An isolated sheet of GeBiInTe4 was studied in DFT (PBE), where its density of states within about 0.2 eV of the Fermi level equals 0.320 states/eV per atom.
Within DFT (r2SCAN), NbTa2PC2 (space group Pm) (using the Ta2NbPN2 cell parameters) is found to have a density of states within about 0.2 eV of the Fermi level of 0.540 states/eV per atom.
hcp Hf ((10-10)-plane biaxial strain: +1.5%, cell clamped out of plane) was studied in DFT (r2SCAN), where its density of states within about 0.2 eV of the Fermi level equals 0.678 states/eV per atom, its mean Fermi velocity equals 4.535 10⁵ m/s, its energy relative to the unstrained cell equals 7.853 meV/atom and its mean in-plane stress, positive in tension equals 3.693 GPa.
Within AM05, Ga2PSb (space group P3m1) (on the lattice of Ga2AsSb) is found to have a density of states within about 0.2 eV of the Fermi level of 0.053 states/eV per atom.
Within DFT (LDA), GaSe (space group P63/mmc) (+3% equibiaxial strain in (11-20)) is found to have a density of states within about 0.2 eV of the Fermi level of 0.285 states/eV per atom, an energy relative to the unstrained cell of 15.98 meV/atom and a mean in-plane stress, positive in tension of 4.443 GPa.
V2TiHfSi4 (space group Pmmm) was studied in DFT (PBE), where its density of states within about 0.2 eV of the Fermi level equals 0.574 states/eV per atom.
Within GFN1-xTB (tight binding), MoPtSe4 (space group P-3m1) (remark: doubtful: it relaxed to a cell whose proportions differ from the given one's by over 8%) is found to have a density of states within about 0.2 eV of the Fermi level of 0.584 states/eV per atom, an elastic constant C11 of 57.76 GPa, an elastic constant C12 of 77.58 GPa, an elastic constant C13 of 63.57 GPa, an elastic constant C33 of 139.2 GPa and an elastic constant C44 of -70.01 GPa.
PdTiGe (space group P-62m) (using the TiCoGe cell parameters) was studied in DFT (PBE), where its density of states within about 0.2 eV of the Fermi level equals 0.561 states/eV per atom.
TaNbCN (space group P-6m2) was studied in revTPSS, where its density of states within about 0.2 eV of the Fermi level equals 0.493 states/eV per atom.
NbTaK2S6 (space group Pmm2) was studied in revTPSS, where its density of states within about 0.2 eV of the Fermi level equals 0.127 states/eV per atom.
face-centered cubic Ir was studied in DFT (PBE), where its density of states within about 0.2 eV of the Fermi level equals 0.913 states/eV per atom, its mean Fermi velocity equals 7.909 10⁵ m/s, its shear modulus (Hill average) equals 232.3 GPa, its Young's modulus (Hill average) equals 574.1 GPa, its elastic constant C11 equals 608.2 GPa and its elastic constant C12 equals 238.7 GPa. When Ir (Fm-3m) is measured, the shear modulus is 214 GPa, the Young's modulus is 517 GPa (polycrystal, annealed), the C11 is 580 GPa (single crystal, 300 K) and the C12 is 242 GPa (fcc, 298 K).
Within DFT (LDA), MoWN2Br2 (space group P-6m2) is found to have a density of states within about 0.2 eV of the Fermi level of 0.751 states/eV per atom.
Within DFT (PBE), Pt2CuAl (space group P4/mmm) (-1.5% uniaxial strain along [110]) is found to have a density of states within about 0.2 eV of the Fermi level of 0.202 states/eV per atom, a mean Fermi velocity of 5.385 10⁵ m/s, an energy relative to the unstrained cell of 2.197 meV/atom and a uniaxial stress, positive in tension of -3.834 GPa.
Within DFT (PBE), RhSi (space group P21/c) is found to have a density of states within about 0.2 eV of the Fermi level of 0.094 states/eV per atom.
Within DFT (PBE), Al2Cu (space group I4/mmm) is found to have a density of states within about 0.2 eV of the Fermi level of 0.387 states/eV per atom.
B2 RuAl (space group Pm-3m) was studied in DFT (PBEsol), where its density of states within about 0.2 eV of the Fermi level equals 0.782 states/eV per atom and its mean Fermi velocity equals 5.575 10⁵ m/s.
SbB2N3 (space group Fmm2) was studied in DFT (LDA) (remark: doubtful), where its density of states within about 0.2 eV of the Fermi level equals 0.168 states/eV per atom.
Ta5SbAs3 (space group Cm) ((001)-plane biaxial strain: +2%, cell clamped out of plane) was studied in DFT (PBE), where its density of states within about 0.2 eV of the Fermi level equals 0.372 states/eV per atom.
Rh2SrP2 (space group I4/mmm) was studied in MS2, where its density of states within about 0.2 eV of the Fermi level equals 0.439 states/eV per atom.
Within optB86b-vdW, TcO2 (space group Fm-3m) is found to have a density of states within about 0.2 eV of the Fermi level of 1.296 states/eV per atom, a mean Fermi velocity of 1.723 10⁵ m/s and an energy relative to the P21/c structure of 306.1 meV/atom.
Within DFT (r2SCAN), Cr2SrAs2 (space group I4/mmm) (remark: doubtful: it relaxed to a cell whose proportions differ from the given one's by over 8%) is found to have a density of states within about 0.2 eV of the Fermi level of 0.642 states/eV per atom and a largest spin moment on one atom of 3.433 μB. When it is measured, the ordered moment is 1.9 μB (for Cr, give or take 0.1, at 12 K, by neutron diffraction, on a polycrystal).
fcc Ni was studied in DFT (LDA), where its density of states within about 0.2 eV of the Fermi level equals 1.601 states/eV per atom, its mean Fermi velocity equals 2.943 10⁵ m/s, its spin polarisation near the Fermi level equals -78.43 %, its shear modulus (Hill average) equals 112.8 GPa, its Young's modulus (Hill average) equals 295.7 GPa and its elastic constant C11 equals 350.9 GPa. Experiment gives it a shear modulus of 76 GPa (electroformed), a Young's modulus of 200 GPa (fcc, 298 K) and a C11 of 246.5 GPa (fcc).
SnGe3 (space group P3m1) was studied in revPBE+D3(BJ), where its density of states within about 0.2 eV of the Fermi level equals 0.067 states/eV per atom.
TaScN2 (space group P63/mmc) was studied in rev-vdW-DF2, where its density of states within about 0.2 eV of the Fermi level equals 0.016 states/eV per atom.
rock-salt VN was studied in DFT (PBEsol), where its density of states within about 0.2 eV of the Fermi level equals 0.824 states/eV per atom and its mean Fermi velocity equals 4.512 10⁵ m/s.
Within rSCAN, MoAg (space group Pmma) is found to have a density of states within about 0.2 eV of the Fermi level of 0.779 states/eV per atom and a mean Fermi velocity of 4.068 10⁵ m/s.
CuCdO2 (space group Pmc21) was studied in DFT (PBEsol) (remark: doubtful), where its density of states within about 0.2 eV of the Fermi level equals 0.205 states/eV per atom and its spin polarisation near the Fermi level equals -2.04 %.
Within DFT (r2SCAN), SnPbCu2Te4 (space group I-4) is found to have a density of states within about 0.2 eV of the Fermi level of 0.372 states/eV per atom.
Within DFT (PBEsol), SnRh (space group P213) (under uniaxial strain of +1% in the [110] direction) (remark: doubtful) is found to have a density of states within about 0.2 eV of the Fermi level of 0.252 states/eV per atom.
A sheet of GeBiGaTe4 (on the lattice of GeBiSbTe4) was studied in DFT (PBEsol), where its density of states within about 0.2 eV of the Fermi level equals 0.313 states/eV per atom.
Within DFT (PBEsol), In2NiLa (space group Cmmm) (applied [001]–[100] shear of +1.5%) is found to have a density of states within about 0.2 eV of the Fermi level of 0.709 states/eV per atom, an energy relative to the unstrained cell of 0.480 meV/atom and a shear stress of 0.441 GPa.
Within WC, ordered Hf0.5Ti0.5Si (space group Pmn21) is found to have a density of states within about 0.2 eV of the Fermi level of 0.270 states/eV per atom.